Formula & Symmetry & Theory & Lattice parameter a [Å] & Cell parameter along the b axis [Å] & Cell length c [Å] & Lattice parameter β [°] & measured \\
\hline
BiCdO2Cl & P21/m & r²SCAN+D4 & 6.063 & 4.139 & 7.595 & 101.39 & a = 7.588, b = 4.14, c = 6.059 Å (293 K, powder X-ray diffraction, on the paper's own axes) \\